Relaxed structures from a DFT study of Li on Bi's site in SrBi2Ta2O9 (Cmc21)

They can include metastable forms and reference structures, such as a clean host or a free molecule. Learned potentials proposed many of the starting structures, and made any amorphous part.

A periodic cell (Bi15LiO72Sr8Ta16), relaxed in r2SCAN with forces of up to 0.20 eV/Å left:
112
Lattice="0 0 -11.1166 0 11.1055 -5.5583 12.5713 -2.7764 0" pbc="T T T"
O 10.311 8.456 -15.524
O 1.677 8.38 -15.42
O 6.284 8.374 -15.103
O 12.527 3.908 -14.152
O 8.604 4.568 -14.099
O 3.927 7.299 -14.091
Ta 10.467 4.189 -14.03
Ta 2.071 6.95 -14.034
Sr 0.005 9.755 -14.01
Bi 4.951 9.452 -13.559
Bi 7.544 6.738 -13.539
Bi 5.045 3.924 -13.386
O 10.438 2.7 -12.775
O 10.362 8.283 -12.767
O 2.011 5.507 -12.738
O 1.655 8.294 -12.657
O 1.722 2.757 -12.631
O 10.869 5.513 -12.647
O 6.302 5.463 -12.313
O 6.277 8.206 -12.326
O 6.371 2.703 -12.24
O 3.911 9.308 -11.373
O 8.609 0.993 -11.329
O 12.539 1.63 -11.292
O 3.964 4.001 -11.341
O 8.626 6.518 -11.315
Ta 10.474 6.955 -11.253
O 12.539 7.218 -11.333
Ta 2.086 9.718 -11.257
Sr 0.01 1.426 -11.221
Ta 10.463 1.403 -11.238
Ta 2.127 4.177 -11.233
Sr 0.003 6.937 -11.229
Bi 7.503 -1.245 -10.766
Bi 7.634 4.315 -10.758
Bi 5.035 7.004 -10.76
Li 5.856 1.471 -10.741
O 10.401 2.897 -9.993
O 10.445 8.423 -9.978
O 2.105 0.071 -9.921
O 10.875 0.076 -9.869
O 2.069 5.639 -9.946
O 10.897 5.633 -9.873
O 1.682 8.398 -9.861
O 1.747 2.826 -9.846
O 6.273 5.532 -9.579
O 6.269 8.352 -9.558
O 6.255 0.01 -9.481
O 6.729 2.687 -9.295
O 12.494 -1.619 -8.556
O 12.568 3.96 -8.576
Ta 10.52 -1.33 -8.459
O 8.645 -0.678 -8.484
Ta 2.192 1.431 -8.458
Sr 0.026 4.209 -8.474
Ta 10.511 4.231 -8.467
O 8.67 4.651 -8.524
Ta 2.085 6.99 -8.46
O 3.938 7.303 -8.538
Sr 12.566 7.001 -8.447
O 3.984 1.746 -8.327
Bi 7.334 1.055 -7.95
Bi 5.139 3.84 -8.039
Bi 7.564 6.683 -7.94
Bi 5.014 9.518 -7.896
O 2.049 -0.043 -7.173
O 10.562 2.745 -7.226
O 2.03 5.513 -7.169
O 10.471 8.266 -7.199
O 10.935 -0.027 -7.07
O 1.639 2.76 -7.085
O 10.91 5.545 -7.074
O 1.659 8.32 -7.082
O 6.274 5.38 -6.775
O 6.17 -0.181 -6.715
O 6.329 2.563 -6.715
O 6.295 8.202 -6.734
O 8.607 1.136 -6.178
O 3.958 3.804 -5.846
O 8.623 6.539 -5.823
O 3.917 9.305 -5.787
Sr 0.007 1.402 -5.656
Ta 10.502 1.42 -5.733
O 12.51 1.648 -5.679
Ta 2.136 4.156 -5.709
Sr 12.567 4.175 -5.676
Ta 10.465 6.964 -5.673
O 12.538 7.237 -5.69
Ta 2.093 9.734 -5.664
Bi 5.049 7.031 -5.2
Bi 7.467 -1.34 -5.128
Bi 5.003 1.5 -5.101
Bi 7.555 4.282 -5.134
O 10.332 2.881 -4.452
O 2.104 0.072 -4.392
O 2.122 5.622 -4.41
O 10.703 0.084 -4.324
O 1.724 2.837 -4.311
O 10.844 5.63 -4.296
O 6.252 0.044 -3.971
O 6.315 2.815 -3.974
O 6.29 5.629 -3.996
O 12.553 -1.557 -3.011
O 8.566 -1.095 -2.962
O 3.948 1.732 -2.992
Ta 10.423 -1.358 -2.902
Ta 2.092 1.417 -2.898
Sr 12.559 1.385 -2.89
Bi 7.515 1.216 -2.325
O 2.047 -0.049 -1.612
O 10.842 -0.036 -1.532
O 6.27 -0.132 -1.161

A periodic cell (Bi35LiO162Sr18Ta36, charge -2), relaxed in r2SCAN:
252
Lattice="12.5713 8.3291 0 12.5713 -8.3291 0 0 0 -16.6749" pbc="T T T"
Li 5.76 1.503 -16.355
Bi 7.536 -1.195 -16.317
Bi 17.627 -1.244 -16.334
Bi 20.129 1.559 -16.305
Bi 7.522 4.249 -16.313
Bi 17.593 4.329 -16.327
O 10.475 -2.69 -15.532
O 14.672 -2.686 -15.522
O 2.135 0.07 -15.495
O 23.037 0.087 -15.531
O 10.464 2.865 -15.521
O 14.681 2.858 -15.532
O 10.873 -5.49 -15.403
O 14.349 -5.493 -15.387
O 10.882 0.061 -15.399
O 14.271 0.061 -15.407
O 10.893 5.616 -15.405
O 14.265 5.611 -15.404
O 6.302 -2.705 -15.136
O 18.849 -2.699 -15.144
O 6.278 0.036 -15.079
O 18.878 0.084 -15.13
O 18.85 2.861 -15.123
O 6.424 2.848 -15.028
O 16.525 4.531 -14.155
O 12.56 -7.162 -14.094
O 12.584 -1.627 -14.083
O 8.639 -1.046 -14.103
O 16.525 -0.994 -14.121
O 21.204 1.778 -14.134
O 12.582 3.918 -14.087
O 8.654 4.585 -14.081
Ta 10.49 -6.923 -14.015
Sr 12.587 -4.158 -13.997
Ta 10.478 -1.374 -14.014
Ta 14.68 -1.372 -14.015
Ta 2.174 1.415 -14.005
Sr 12.58 1.402 -13.987
Ta 10.49 4.19 -14.011
Ta 14.685 4.186 -14.02
Sr 12.593 6.977 -13.99
O 3.973 1.77 -13.837
Bi 17.627 -4.446 -13.652
Bi 20.116 -1.594 -13.552
Bi 5.094 -1.469 -13.628
Bi 17.612 1.205 -13.551
Bi 7.501 1.253 -13.641
Bi 7.539 -4.323 -13.548
O 14.702 2.701 -12.751
O 10.471 -2.857 -12.748
O 14.692 -2.85 -12.741
O 2.077 -0.079 -12.733
O 23.036 -0.077 -12.747
O 10.466 2.704 -12.74
O 10.871 -5.602 -12.619
O 14.229 -5.593 -12.618
O 10.878 -0.048 -12.619
O 14.275 -0.05 -12.625
O 10.906 5.505 -12.62
O 14.286 5.499 -12.621
O 18.839 -2.877 -12.354
O 6.312 -2.828 -12.37
O 18.841 2.702 -12.35
O 6.266 -0.055 -12.337
O 18.881 -0.086 -12.345
O 6.322 2.688 -12.314
O 21.205 -1.78 -11.354
O 16.527 1.001 -11.351
O 16.514 -4.573 -11.3
O 8.625 -4.539 -11.342
O 12.562 -3.908 -11.293
O 3.957 -1.755 -11.295
O 8.635 1.003 -11.254
O 12.591 1.64 -11.308
O 12.569 7.186 -11.291
Sr 12.576 -6.951 -11.222
Ta 10.478 -4.17 -11.237
Ta 14.685 -4.184 -11.245
Ta 2.119 -1.393 -11.238
Sr 12.583 -1.394 -11.215
Ta 10.465 1.379 -11.235
Ta 14.68 1.383 -11.242
Sr 12.582 4.159 -11.21
Ta 10.478 6.932 -11.24
Bi 7.55 -1.17 -10.79
Bi 17.62 -1.215 -10.783
Bi 5.031 1.573 -10.806
Bi 20.109 1.585 -10.766
Bi 7.52 4.332 -10.803
Bi 17.612 4.391 -10.793
O 10.452 -2.688 -9.967
O 14.69 -2.695 -9.968
O 2.117 0.083 -9.957
O 23.02 0.082 -9.968
O 10.475 2.862 -9.963
O 14.701 2.861 -9.97
O 10.875 -5.494 -9.844
O 14.258 -5.498 -9.841
O 10.903 0.058 -9.843
O 14.281 0.06 -9.847
O 10.876 5.61 -9.842
O 14.266 5.608 -9.846
O 6.315 -2.669 -9.575
O 18.846 -2.684 -9.577
O 6.271 0.099 -9.566
O 18.878 0.095 -9.572
O 6.298 2.872 -9.572
O 18.839 2.883 -9.572
O 8.634 -0.985 -8.56
O 16.529 -1.002 -8.562
O 21.197 1.782 -8.563
O 16.526 4.567 -8.57
O 12.568 -7.185 -8.529
Ta 10.475 -6.923 -8.463
Ta 14.678 -6.918 -8.461
O 12.581 -1.63 -8.529
Ta 10.475 -1.364 -8.465
Ta 14.682 -1.373 -8.466
O 3.946 1.787 -8.54
O 12.581 3.924 -8.526
Ta 10.47 4.184 -8.462
Ta 14.683 4.188 -8.465
O 8.628 4.553 -8.544
Sr 12.577 -4.146 -8.444
Sr 12.582 1.406 -8.441
Sr 12.579 6.956 -8.443
Bi 7.535 -4.335 -7.992
Bi 17.605 -4.343 -8.002
Bi 5.048 -1.553 -7.996
Bi 20.117 -1.576 -7.989
Bi 7.537 1.221 -8.004
Bi 17.61 1.206 -7.986
O 10.464 -2.851 -7.194
O 14.696 -2.851 -7.19
O 2.116 -0.071 -7.184
O 23.031 -0.075 -7.192
O 10.462 2.702 -7.189
O 14.697 2.703 -7.194
O 10.883 -5.605 -7.068
O 14.262 -5.602 -7.065
O 14.276 -0.05 -7.071
O 10.884 -0.05 -7.066
O 10.887 5.502 -7.066
O 14.277 5.503 -7.067
O 6.303 -2.864 -6.793
O 18.842 -2.867 -6.793
O 6.278 -0.082 -6.793
O 18.88 -0.094 -6.789
O 6.307 2.696 -6.801
O 18.848 2.685 -6.792
O 8.632 -4.544 -5.786
O 16.523 -4.548 -5.794
O 12.579 -3.913 -5.757
O 3.954 -1.765 -5.784
O 21.206 -1.763 -5.795
O 8.629 1.008 -5.787
O 16.525 1.013 -5.788
O 12.576 1.639 -5.758
O 12.579 7.191 -5.758
Sr 12.581 -6.946 -5.657
Ta 10.48 -4.171 -5.685
Ta 14.68 -4.173 -5.683
Ta 2.107 -1.394 -5.684
Sr 12.578 -1.391 -5.663
Ta 10.473 1.382 -5.684
Ta 14.68 1.384 -5.685
Sr 12.58 4.158 -5.662
Ta 10.479 6.934 -5.684
Bi 7.548 -1.2 -5.192
Bi 17.619 -1.215 -5.196
Bi 5.041 1.573 -5.208
Bi 20.115 1.578 -5.204
Bi 7.539 4.337 -5.2
Bi 17.602 4.362 -5.189
O 10.471 -2.694 -4.419
O 14.69 -2.69 -4.413
O 2.116 0.078 -4.404
O 23.047 0.086 -4.415
O 10.462 2.861 -4.411
O 14.685 2.861 -4.415
O 10.89 -5.49 -4.29
O 14.279 -5.491 -4.285
O 10.877 0.064 -4.288
O 14.271 0.064 -4.293
O 10.885 5.615 -4.288
O 14.268 5.611 -4.291
O 6.299 -2.665 -4.002
O 18.866 -2.665 -4.02
O 6.27 0.098 -4.002
O 18.873 0.11 -4.01
O 6.332 2.844 -4.021
O 18.854 2.885 -4.009
O 12.59 -7.172 -2.97
O 12.57 -1.616 -2.989
O 8.629 -1.039 -3.036
O 16.52 -0.997 -3
O 3.964 1.759 -3.037
O 21.21 1.78 -3.011
O 12.571 3.919 -2.976
O 16.523 4.537 -3.016
O 8.634 4.559 -3.01
Ta 10.486 -6.92 -2.901
Sr 12.586 -4.147 -2.869
Ta 10.472 -1.373 -2.907
Ta 14.671 -1.368 -2.903
Ta 2.121 1.406 -2.898
Sr 12.572 1.402 -2.879
Ta 10.482 4.184 -2.901
Ta 14.678 4.188 -2.899
Sr 12.585 6.963 -2.873
Bi 7.549 -4.328 -2.413
Bi 20.132 -1.566 -2.413
Bi 5.057 -1.51 -2.39
Bi 17.608 1.216 -2.417
Bi 7.519 1.262 -2.407
Bi 17.61 -4.378 -2.324
O 10.475 -2.855 -1.637
O 14.637 -2.835 -1.633
O 2.132 -0.074 -1.625
O 23.053 -0.075 -1.641
O 10.449 2.701 -1.629
O 14.682 2.704 -1.635
O 10.889 -5.608 -1.508
O 14.311 -5.596 -1.504
O 10.854 -0.052 -1.504
O 14.262 -0.046 -1.513
O 10.889 5.501 -1.508
O 14.273 5.504 -1.511
O 6.3 -2.873 -1.226
O 18.857 -2.846 -1.214
O 6.302 -0.092 -1.226
O 18.876 -0.091 -1.231
O 6.366 2.717 -1.205
O 18.86 2.68 -1.231
O 16.555 -4.367 -0.258
O 8.636 -4.551 -0.234
O 12.573 -3.936 -0.182
O 3.95 -1.815 -0.218
O 21.213 -1.732 -0.245
O 8.615 1.036 -0.161
O 16.519 1.02 -0.239
O 12.569 1.639 -0.198
O 12.591 7.202 -0.196
Sr 12.601 -6.932 -0.079
Ta 10.487 -4.171 -0.12
Ta 14.719 -4.169 -0.118
Ta 2.117 -1.383 -0.11
Sr 12.58 -1.404 -0.096
Ta 10.472 1.382 -0.114
Ta 14.674 1.38 -0.123
Sr 12.584 4.162 -0.095
Ta 10.48 6.938 -0.121

A periodic cell (Bi35LiO162Sr18Ta36), relaxed in r2SCAN:
252
Lattice="12.5713 8.3291 0 12.5713 -8.3291 0 0 0 -16.6749" pbc="T T T"
O 6.126 0.025 -16.471
Bi 7.736 -1.461 -16.352
Bi 17.646 -1.242 -16.343
Bi 20.131 1.566 -16.286
Li 5.4 1.936 -16.338
Bi 7.528 4.252 -16.275
Bi 17.624 4.351 -16.302
O 10.453 -2.686 -15.556
O 14.682 -2.708 -15.506
O 2.14 0.059 -15.498
O 23.026 0.079 -15.528
O 14.72 2.849 -15.519
O 10.435 2.86 -15.529
O 10.856 -5.496 -15.4
O 14.328 -5.511 -15.385
O 14.274 0.043 -15.398
O 10.895 0.061 -15.408
O 10.887 5.608 -15.402
O 14.265 5.598 -15.401
O 6.364 -2.662 -15.129
O 18.836 -2.708 -15.108
O 18.889 0.081 -15.122
O 18.857 2.859 -15.09
O 6.43 2.854 -14.978
O 8.597 -1.01 -14.295
O 12.551 -7.167 -14.088
O 12.533 -1.641 -14.074
O 16.524 -1.007 -14.075
O 21.202 1.777 -14.104
O 12.588 3.903 -14.094
O 16.53 4.579 -14.098
Ta 10.502 -6.939 -14.009
Sr 12.593 -4.178 -13.997
Ta 10.477 -1.382 -14.026
Ta 14.696 -1.382 -14.013
Ta 2.2 1.409 -14.015
Sr 12.574 1.388 -13.997
Ta 10.486 4.187 -14.016
Ta 14.668 4.174 -14.017
O 8.648 4.573 -14.039
Sr 12.59 6.975 -13.999
O 3.998 1.764 -13.91
Bi 17.658 -4.418 -13.625
Bi 7.579 -4.386 -13.494
Bi 4.971 -1.628 -13.452
Bi 20.12 -1.596 -13.528
Bi 17.625 1.194 -13.541
Bi 7.63 1.341 -13.373
O 10.392 -2.86 -12.763
O 10.459 2.693 -12.758
O 14.679 -2.853 -12.731
O 2.089 -0.083 -12.745
O 23.04 -0.091 -12.74
O 14.691 2.694 -12.741
O 10.863 -5.606 -12.619
O 14.265 -5.604 -12.619
O 10.803 -0.063 -12.627
O 14.252 -0.057 -12.626
O 10.916 5.498 -12.615
O 14.265 5.492 -12.625
O 6.301 -0.088 -12.465
O 6.29 -2.894 -12.316
O 18.849 -2.88 -12.323
O 18.882 -0.104 -12.332
O 18.848 2.662 -12.312
O 6.356 2.718 -12.245
O 3.955 -1.768 -11.413
O 8.608 1.096 -11.36
O 8.619 -4.566 -11.323
O 12.547 -3.917 -11.316
O 21.204 -1.772 -11.333
O 16.524 0.998 -11.336
O 12.547 1.626 -11.33
O 12.597 7.182 -11.286
Sr 12.577 -6.946 -11.232
O 16.518 -4.575 -11.247
Ta 10.477 -4.179 -11.236
Ta 14.686 -4.192 -11.241
Sr 12.568 -1.407 -11.217
Ta 10.509 1.396 -11.223
Ta 14.691 1.362 -11.242
Sr 12.59 4.156 -11.203
Ta 10.472 6.919 -11.235
Ta 14.651 6.938 -11.239
Bi 17.622 -1.246 -10.771
Bi 7.526 -1.232 -10.723
Bi 20.123 1.532 -10.743
Bi 4.988 1.602 -10.717
Bi 7.53 4.334 -10.747
Bi 17.619 4.29 -10.724
O 10.452 -2.687 -9.979
O 14.662 -2.705 -9.961
O 2.15 0.074 -9.965
O 23.04 0.076 -9.969
O 14.677 2.842 -9.97
O 10.466 2.868 -9.965
O 14.256 0.053 -9.851
O 10.872 -5.498 -9.837
O 14.242 -5.504 -9.845
O 10.853 0.064 -9.846
O 10.882 5.605 -9.837
O 14.305 5.603 -9.847
O 6.31 -2.695 -9.556
O 6.256 0.087 -9.573
O 18.874 0.073 -9.559
O 18.839 -2.693 -9.541
O 18.858 2.849 -9.545
O 6.299 2.867 -9.522
O 8.613 -1.023 -8.588
O 16.516 -1.006 -8.562
O 3.946 1.784 -8.579
O 16.534 4.519 -8.552
O 12.585 -7.199 -8.534
Ta 10.48 -6.933 -8.457
Ta 14.663 -6.925 -8.456
O 12.558 -1.625 -8.528
Ta 10.467 -1.384 -8.453
Ta 14.674 -1.382 -8.463
O 21.2 1.752 -8.542
O 12.587 3.921 -8.53
Ta 14.68 4.167 -8.453
O 8.632 4.55 -8.512
Sr 12.577 -4.149 -8.436
Sr 12.579 1.393 -8.418
Ta 10.475 4.183 -8.445
Sr 12.585 6.944 -8.431
Bi 7.562 -4.358 -7.956
Bi 17.603 -4.338 -7.954
Bi 20.121 -1.571 -7.963
Bi 17.602 1.185 -7.968
Bi 5.039 -1.573 -7.941
Bi 7.526 1.213 -7.948
O 10.448 -2.869 -7.199
O 14.689 -2.855 -7.184
O 2.129 -0.078 -7.187
O 23.048 -0.088 -7.19
O 10.474 2.689 -7.192
O 14.689 2.69 -7.186
O 10.891 -5.616 -7.065
O 14.276 -5.608 -7.065
O 10.859 -0.061 -7.064
O 14.272 -0.057 -7.068
O 10.898 5.495 -7.057
O 14.285 5.496 -7.068
O 6.3 -2.905 -6.779
O 18.847 -2.87 -6.763
O 6.269 -0.103 -6.763
O 18.878 -0.102 -6.769
O 6.308 2.689 -6.76
O 18.848 2.671 -6.766
O 8.636 -4.565 -5.78
O 16.524 -4.561 -5.769
O 12.579 -3.918 -5.757
O 3.96 -1.782 -5.781
O 21.208 -1.766 -5.785
O 8.622 1.013 -5.768
O 16.53 1.002 -5.786
Sr 12.584 -6.952 -5.651
Ta 10.485 -4.182 -5.674
Ta 14.68 -4.179 -5.671
Sr 12.582 -1.397 -5.655
Ta 10.473 1.376 -5.674
Ta 14.685 1.367 -5.674
O 12.578 1.623 -5.745
Sr 12.586 4.148 -5.655
Ta 10.482 6.927 -5.678
Ta 14.68 6.928 -5.676
O 12.589 7.185 -5.747
Bi 17.612 -1.234 -5.168
Bi 20.119 1.536 -5.197
Bi 7.543 4.328 -5.186
Bi 17.62 4.306 -5.229
Bi 7.546 -1.19 -5.101
Bi 5.039 1.56 -5.139
O 10.473 -2.695 -4.421
O 14.712 -2.703 -4.402
O 2.136 0.078 -4.404
O 23.044 0.083 -4.412
O 10.457 2.861 -4.414
O 14.706 2.853 -4.408
O 10.891 -5.496 -4.281
O 14.266 -5.499 -4.285
O 14.29 0.048 -4.284
O 10.88 0.055 -4.287
O 10.884 5.608 -4.284
O 14.282 5.605 -4.289
O 6.284 -2.713 -4.001
O 18.86 -2.685 -3.989
O 18.881 0.086 -3.99
O 6.326 2.863 -3.982
O 18.851 2.851 -4.005
O 6.275 0.096 -3.915
O 12.587 -7.178 -2.966
O 12.599 -1.642 -2.993
O 8.643 -1.038 -2.993
O 16.534 -1.008 -2.984
O 3.951 1.802 -3.026
O 21.207 1.774 -3
O 12.584 3.909 -2.989
O 8.628 4.535 -2.979
O 16.518 4.57 -2.957
Ta 10.485 -6.933 -2.901
Sr 12.59 -4.16 -2.863
Ta 10.491 -1.378 -2.898
Ta 14.681 -1.385 -2.89
Ta 2.116 1.401 -2.892
Sr 12.587 1.389 -2.878
Ta 10.478 4.18 -2.899
Ta 14.655 4.174 -2.89
Sr 12.579 6.957 -2.875
Bi 7.556 -4.364 -2.433
Bi 4.937 -1.673 -2.43
Bi 20.131 -1.572 -2.393
Bi 17.61 1.212 -2.408
Bi 7.571 1.353 -2.364
Bi 17.614 -4.346 -2.335
O 10.497 -2.863 -1.642
O 14.688 -2.857 -1.611
O 2.135 -0.086 -1.63
O 23.049 -0.086 -1.638
O 10.486 2.696 -1.639
O 14.694 2.692 -1.627
O 10.88 -5.619 -1.504
O 14.295 -5.605 -1.496
O 10.924 -0.067 -1.511
O 14.275 -0.059 -1.504
O 10.889 5.497 -1.507
O 14.232 5.495 -1.517
O 6.172 -0.013 -1.269
O 6.311 -2.859 -1.228
O 18.839 -2.823 -1.176
O 18.889 -0.084 -1.215
O 18.854 2.689 -1.218
O 6.391 2.778 -1.188
O 3.908 -1.895 -0.281
O 8.668 0.973 -0.309
O 8.626 -4.499 -0.231
O 16.564 -4.509 -0.216
O 12.581 -3.95 -0.17
O 21.204 -1.738 -0.232
O 16.53 1.003 -0.231
O 12.589 1.644 -0.184
O 12.589 7.197 -0.185
Sr 12.595 -6.941 -0.073
Ta 10.499 -4.189 -0.124
Ta 14.732 -4.196 -0.11
Sr 12.594 -1.424 -0.094
Ta 10.495 1.37 -0.124
Ta 14.686 1.368 -0.117
Sr 12.574 4.155 -0.095
Ta 10.47 6.931 -0.122
Ta 14.666 6.934 -0.113

A periodic cell (Bi35LiO162Sr18Ta36, charge +2, atomic moments summing to 1.7 μB), relaxed in r2SCAN:
252
Lattice="12.5713 8.3291 0 12.5713 -8.3291 0 0 0 -16.6749" pbc="T T T"
O 5.024 2.118 -16.554
Li 4.94 0.034 -16.428
Bi 17.595 -1.23 -16.303
Bi 20.165 1.505 -16.255
Bi 17.642 4.267 -16.305
Bi 7.784 4.643 -16.343
Bi 7.604 -1.255 -16.246
O 10.468 2.859 -15.553
O 10.406 -2.681 -15.523
O 14.605 -2.684 -15.499
O 2.171 0.073 -15.481
O 23.019 0.081 -15.53
O 14.665 2.843 -15.512
O 10.802 -5.493 -15.377
O 14.465 -5.489 -15.395
O 14.27 0.049 -15.399
O 10.88 0.054 -15.389
O 10.924 5.609 -15.409
O 14.281 5.604 -15.401
O 18.884 -2.712 -15.179
O 6.342 -2.786 -15.092
O 18.886 0.066 -15.096
O 18.856 2.82 -15.118
O 6.253 -0.082 -15.048
O 8.655 4.583 -14.241
O 12.561 -7.142 -14.127
O 12.556 -1.639 -14.067
O 16.536 -1.048 -14.143
O 21.189 1.719 -14.107
O 12.56 3.918 -14.083
O 16.543 4.476 -14.115
Ta 10.497 -6.934 -13.997
Sr 12.592 -4.186 -14.02
Ta 10.522 -1.386 -13.997
Ta 14.683 -1.377 -14.008
O 8.641 -0.974 -14.036
Ta 2.199 1.418 -13.988
Sr 12.587 1.395 -13.993
Ta 10.526 4.168 -14.02
Ta 14.701 4.173 -14.011
Sr 12.607 6.976 -13.961
O 3.995 1.771 -13.785
Bi 5.097 -1.566 -13.566
Bi 7.551 -4.357 -13.534
Bi 20.091 -1.552 -13.477
Bi 7.599 1.059 -13.489
Bi 17.608 1.22 -13.53
Bi 17.462 -4.38 -13.321
O 10.438 2.691 -12.766
O 10.466 -2.873 -12.737
O 14.701 -2.851 -12.742
O 2.065 -0.08 -12.718
O 23.062 -0.091 -12.742
O 14.663 2.698 -12.734
O 10.869 -5.608 -12.601
O 14.227 -5.596 -12.617
O 10.901 -0.058 -12.614
O 14.272 -0.052 -12.621
O 10.854 5.486 -12.622
O 14.296 5.495 -12.623
O 6.338 2.693 -12.377
O 6.34 -2.877 -12.324
O 18.794 -2.854 -12.292
O 6.283 -0.129 -12.285
O 18.858 -0.089 -12.316
O 18.844 2.674 -12.343
O 16.511 -4.508 -11.392
O 8.628 0.97 -11.437
O 8.61 -4.542 -11.296
O 12.594 -3.895 -11.293
O 3.965 -1.768 -11.267
O 21.184 -1.759 -11.349
O 16.527 1.022 -11.327
O 12.547 1.632 -11.294
O 12.559 7.145 -11.286
Sr 12.58 -6.983 -11.213
Ta 10.445 -4.187 -11.225
Ta 14.587 -4.173 -11.22
Ta 2.126 -1.405 -11.233
Sr 12.568 -1.381 -11.192
Ta 10.491 1.378 -11.237
Ta 14.687 1.374 -11.231
Sr 12.582 4.165 -11.204
Ta 10.476 6.921 -11.228
Bi 5.053 1.492 -10.75
Bi 20.119 1.542 -10.756
Bi 17.603 4.349 -10.762
Bi 7.562 -1.27 -10.706
Bi 17.607 -1.23 -10.722
Bi 7.543 4.318 -10.746
O 10.456 -2.7 -9.96
O 23.026 0.079 -9.967
O 14.681 2.844 -9.956
O 10.409 2.857 -9.978
O 14.703 -2.701 -9.949
O 2.104 0.067 -9.95
O 10.899 -5.496 -9.842
O 14.291 -5.499 -9.839
O 14.277 0.049 -9.84
O 10.836 0.06 -9.835
O 10.848 5.599 -9.837
O 14.272 5.594 -9.842
O 18.891 0.082 -9.557
O 6.303 2.854 -9.583
O 18.848 2.857 -9.564
O 6.301 -2.706 -9.537
O 18.848 -2.707 -9.536
O 6.281 0.072 -9.547
O 3.962 1.758 -8.588
O 21.203 1.784 -8.565
O 16.529 4.525 -8.55
O 12.586 -7.182 -8.521
Ta 10.48 -6.933 -8.454
O 12.566 -1.628 -8.528
O 8.615 -1.029 -8.524
O 16.529 -1.012 -8.511
O 12.56 3.917 -8.542
Ta 10.472 4.17 -8.452
Ta 14.675 4.185 -8.462
O 8.61 4.538 -8.531
Sr 12.564 -4.161 -8.412
Ta 10.47 -1.383 -8.445
Ta 14.68 -1.375 -8.447
Ta 2.113 1.383 -8.447
Sr 12.574 1.393 -8.427
Sr 12.572 6.944 -8.436
Bi 7.562 -4.356 -7.994
Bi 17.62 -4.356 -7.973
Bi 5.017 -1.568 -7.972
Bi 20.163 -1.603 -7.979
Bi 17.62 1.256 -8.023
Bi 7.549 1.225 -7.95
O 10.45 -2.861 -7.173
O 14.66 -2.847 -7.16
O 2.151 -0.076 -7.166
O 23.042 -0.082 -7.189
O 10.492 2.681 -7.193
O 14.663 2.701 -7.176
O 10.865 -5.612 -7.06
O 14.283 -5.607 -7.063
O 10.873 -0.059 -7.057
O 14.269 -0.056 -7.057
O 10.866 5.488 -7.062
O 14.274 5.493 -7.068
O 6.321 -2.853 -6.768
O 18.827 -2.824 -6.762
O 6.289 -0.122 -6.796
O 18.899 -0.075 -6.812
O 6.332 2.714 -6.78
O 18.851 2.693 -6.792
O 8.608 -4.584 -5.772
O 3.953 -1.809 -5.762
O 21.203 -1.753 -5.767
O 8.612 1.032 -5.785
O 16.551 1.026 -5.843
O 12.588 7.174 -5.772
O 16.526 -4.506 -5.734
Ta 10.464 -4.188 -5.669
Ta 14.665 -4.194 -5.675
O 12.543 -3.94 -5.73
Sr 12.577 -1.399 -5.673
Ta 10.466 1.372 -5.675
Ta 14.699 1.38 -5.693
O 12.598 1.583 -5.693
Sr 12.579 4.137 -5.661
Ta 10.481 6.919 -5.673
Ta 14.673 6.919 -5.668
Sr 12.57 -6.962 -5.647
Bi 17.65 -1.187 -5.391
Bi 7.511 -1.27 -5.323
Bi 20.138 1.591 -5.195
Bi 7.55 4.269 -5.153
Bi 17.591 4.312 -5.208
Bi 5.031 1.631 -5.056
O 14.619 -2.751 -4.373
O 10.391 -2.702 -4.395
O 2.071 0.037 -4.366
O 23.062 0.07 -4.402
O 14.709 2.832 -4.39
O 10.481 2.866 -4.419
O 10.85 -5.506 -4.276
O 14.276 -5.53 -4.285
O 14.422 0.021 -4.268
O 10.825 0.06 -4.282
O 10.917 5.607 -4.285
O 14.271 5.582 -4.286
O 18.865 -2.614 -4.059
O 6.327 -2.716 -4.033
O 6.303 0.031 -4.013
O 18.852 0.054 -4.008
O 18.816 2.818 -3.971
O 6.278 2.951 -3.921
O 12.533 -1.581 -3.057
O 3.962 1.677 -3.034
O 21.185 1.728 -3.013
O 16.542 4.515 -3.034
O 8.655 4.589 -3.042
O 12.559 -7.164 -2.927
Ta 10.482 -6.938 -2.888
Sr 12.563 -4.181 -2.876
Ta 10.518 -1.387 -2.898
Ta 14.641 -1.402 -2.891
O 8.631 -0.938 -2.895
Ta 2.128 1.399 -2.881
Sr 12.593 1.392 -2.897
O 12.6 3.914 -2.945
Ta 10.486 4.18 -2.9
Ta 14.681 4.168 -2.898
Sr 12.608 6.963 -2.894
O 16.546 -1.536 -2.783
Bi 17.392 -3.71 -2.613
Bi 20.141 -1.444 -2.562
Bi 5.066 -1.638 -2.492
Bi 7.574 -4.368 -2.39
Bi 7.63 0.932 -2.428
Bi 17.665 1.254 -2.397
O 10.505 -2.858 -1.623
O 14.35 -2.822 -1.606
O 2.096 -0.061 -1.581
O 22.994 -0.108 -1.633
O 10.44 2.681 -1.645
O 14.707 2.707 -1.605
O 10.845 -5.619 -1.49
O 14.337 -5.582 -1.494
O 10.915 -0.065 -1.508
O 14.31 -0.049 -1.524
O 10.902 5.487 -1.497
O 14.338 5.519 -1.492
O 18.932 -2.862 -1.368
O 6.287 -2.939 -1.237
O 6.285 -0.209 -1.222
O 18.914 -0.106 -1.24
O 18.849 2.65 -1.212
O 16.509 -3.961 -0.463
O 5.988 2.523 -0.522
O 8.602 -4.552 -0.246
O 21.227 -1.818 -0.169
O 8.647 0.917 -0.231
O 16.542 1.012 -0.186
O 12.578 1.614 -0.204
O 12.575 7.217 -0.174
Sr 12.626 -6.889 -0.069
Ta 10.464 -4.184 -0.1
Ta 14.693 -4.135 -0.129
O 12.536 -4.005 -0.087
O 4.012 -1.654 -0.133
Ta 2.147 -1.393 -0.099
Sr 12.581 -1.424 -0.083
Ta 10.497 1.364 -0.125
Ta 14.692 1.368 -0.112
Sr 12.61 4.132 -0.106
Ta 10.585 6.95 -0.112
